compound & symmetry & system & experimental value & theory & remark & result \\
\hline
AlB2-type hafnium diboride & - & - & density 11.2 g/cm³ (AlB2 type, X-ray density), a = 3.142, c = 3.476 Å & PBE & - & density 11.12 g/cm³; mean distance to the nearest neighbour 2.050 Å; lattice constant a 3.146 Å; lattice constant c 3.485 Å; mean distance from the Hf site to its 12 nearest neighbours 2.517 Å \\
B₃NPAs & P3m1 & - & - & PET-MAD-S 1.6 (machine-learned potential) & - & formation energy -0.10 eV/atom \\
HfGeW₂O₁₀ & Pmm2 & -2% biaxial strain in the (001) plane & - & PBEsol & - & longest distance from Ge to its first shell of neighbours 1.933 Å; strain normal to the (001) plane 1.130 % \\
germanium & - & - & - & r2SCAN+rVV10 & - & computed band gap 0.44 eV \\
3R-MoSSe & R3m & - & - & PBE+D3(BJ) & - & density 6.258 g/cm³; mean distance to the nearest neighbour 2.444 Å; lattice constant a 3.216 Å; lattice constant c 18.39 Å; mean distance from the Mo site to its 6 nearest neighbours 2.464 Å \\
ZrVS₄ & P-6m2 & -0.5% biaxial strain in the (0001) plane & - & PBE & - & net magnetic moment 0.13 μB/atom \\
bcc Fe & Im-3m & -2.4% uniaxial strain along [001] & unstrained Fe (Im-3m): saturation moment per atom 2.22 μB (bulk) & LDA & - & net magnetic moment 2.10 μB/atom \\
cubic antiperovskite Ca₃SnO & - & - & - & rSCAN & doubtful: the gap is so narrow that the bands may be crossed or inverted & computed smallest direct gap 0.125 eV \\
W3MoSe6Te2 & P3m1 & -1.5% biaxial strain in the (0001) plane & - & LDA & - & hole mass (harmonic mean over directions) 1.077 m_e \\
Sn₂SSe & Pmn2₁ & - & - & optB88-vdW & - & computed smallest direct gap 0.910 eV \\
ZnTiCO & R3m & +0.5% biaxial strain in the (10-10) plane & - & PBE & - & strain normal to the (10-10) plane -0.504 % \\
alpha-aluminum oxide & R-3c & - & a = 4.75, c = 12.99 Å (hexagonal, single crystal), density 3.99 g/cm³ (corundum, ruby) & PBE & - & lattice constant a 4.808 Å; lattice constant c 13.12 Å; density 3.868 g/cm³; mean distance to the nearest neighbour 1.874 Å; shortest distance from O to its first shell of neighbours 1.874 Å; longest distance from O to its first shell of neighbours 1.991 Å \\
Co₃NiCu₃Hg & P-6m2 & on the lattice of Co3NiCu3Zn & - & PBEsol & - & net magnetic moment 0.60 μB/atom \\
Ni₂Si₃ & P-3m1 & - & - & PBEsol & - & density of states within about 0.2 eV of the Fermi level 0.450 states/eV per atom \\
CaMgAsBr & Pmm2 & - & - & PBEsol & - & bulk modulus 22 GPa \\
K₄ZnBiAs & R3m & - & - & PBE & - & volume 41.8 Å³/atom \\
K2MoCl3Br3 & R3m & -2.25% uniaxial strain along [0001], other dimensions held & - & PBE & - & net magnetic moment 0.22 μB/atom \\
CdHgZnTe3 & Cm & - & - & r2SCAN+rVV10 & - & computed band gap 0.65 eV \\
SnZrTe₃ & R3m & - & - & SevenNet-l3i5 (machine-learned potential) & without LO-TO splitting & highest zone-center phonon frequency 179 cm-1 \\
CsSn₂AsBr₂ & P-6m2 & - & - & PBEsol & without LO-TO splitting & highest zone-center phonon frequency 157 cm-1 \\
LiAu3 & Pm-3m & on the lattice of NiAu3 & - & SevenNet-l3i5 (machine-learned potential) & - & longitudinal speed of sound in a polycrystal 3.185 km/s; transverse speed of sound in a polycrystal 1.290 km/s; elastic Debye temperature 171.1 K \\
Y₂PtZn & P4/mmm & - & - & PBEsol & - & volume 21.2 Å³/atom \\
HfTi₃O₈ & Cmmm & -1.5% biaxial strain in the (010) plane & - & PBEsol & - & lattice constant a 6.453 Å; lattice constant b 6.625 Å; lattice constant c 5.936 Å; density 5.891 g/cm³; mean distance to the nearest neighbour 1.939 Å; shortest distance from O to its first shell of neighbours 1.911 Å \\
SnPb₃Se₄ & Cmmm & -0.75% biaxial strain in the (001) plane & - & GFN1-xTB (tight binding) & - & volume 24.7 Å³/atom \\
Ge₂SSe₃ & C2 & -1% biaxial strain in the (100) plane & - & SevenNet-0 (machine-learned potential) & - & energy relative to the unstrained cell 0.212 meV/atom; mean in-plane stress, positive in tension -0.117 GPa \\
hcp nickel & - & +1.5% biaxial strain in the (0001) plane & unstrained Ni (Fm-3m): volume 10.94 Å³/atom (diffraction) & revPBE & - & volume 11.2 Å³/atom \\
MgGe₂SnO₅ & P3m1 & - & - & r2SCAN+rVV10 & - & density 4.599 g/cm³; mean distance to the nearest neighbour 2.006 Å; lattice constant a 3.169 Å; mean distance from the Sn site to its 6 nearest neighbours 2.085 Å \\
L10 NiFe & P4/mmm & +1.5% biaxial strain in the (001) plane & - & PET-OMat-S (machine-learned potential) & - & energy relative to the unstrained cell 3.101 meV/atom; mean in-plane stress, positive in tension 2.863 GPa \\
In₈P₇As & Cm & - & - & PBEsol & - & formation energy -0.10 eV/atom \\
ZnCd₃O₄ & P-43m & +2.25% uniaxial strain along [001] & - & PBE & - & volume 15.8 Å³/atom \\
PbMgSb₄O₁₂ & P-31m & - & - & SevenNet-l3i5 (machine-learned potential) & - & lowest optical phonon at the zone centre (negative if imaginary) 60.28 cm⁻¹ \\
Li3Ni3AgO8 & R-3m & at 15 GPa & - & PBEsol & - & net magnetic moment 0.19 μB/atom \\